Crystal & Symmetry & System & Theory & Remark & Atomic volume [Å3/atom] & observed \\
\hline
indium antimonide & P4/mmm & at a pressure of 1.5 GPa & PET-MAD-S 1.6 (machine-learned potential) & - & 27.8 & InSb (F-43m) at ambient pressure: volume = 33.98 Å³/atom (diffraction) \\
NiPS3 & C2/m & +0.5% uniaxial strain along [100] & PBE+D3(BJ) & - & 17.7 & - \\
Cu₃SbS₄ & I-43m & - & PBEsol & - & 16.6 & Cu3SbS4 (I-42m): volume = 19.49 Å³/atom (diffraction) \\
Ge₆Sn₂Se₇Te & Pm & (001) biaxial strain, ε = -1.5% & MACE-MPA-0 (machine-learned potential) & - & 25.2 & - \\
beta-FeB & Pnma & +2.4% biaxial strain in the (001) plane & SevenNet-l3i5 (machine-learned potential) & - & 8.2 & unstrained FeB (Pnma): volume = 8.23 Å³/atom (300 K, diffraction) \\
ordered In₀.₅Al₁.₅O₃ & Cm & (100) biaxial strain, ε = -1.5% & PBEsol & - & 10.5 & - \\
ZnSbAsO & P4/nmm & at a pressure of 6 GPa & PBEsol & - & 15.6 & - \\
σ-nickel pyrophosphate & - & (001) biaxial strain, ε = -2% & PBEsol & not the ground state & 10.0 & unstrained Ni2P2O7 (P21/c): volume = 10.42 Å³/atom (diffraction) \\
TaReS2Se2 & P-6m2 & - & PBE+D3(BJ) & - & 19.3 & - \\
La₄PO₄Cl & C2/m & - & PBE & - & 20.8 & - \\
SnPbGe₂ & Pmn2₁ & (001) biaxial strain, ε = -3% & PET-OMat-S (machine-learned potential) & - & 30.8 & - \\
Zr₂P₂S & P6₃/mmc & - & PET-MAD-S 1.6 (machine-learned potential) & doubtful: it relaxed to a cell whose proportions differ from the given one's by over 8% & 21.3 & - \\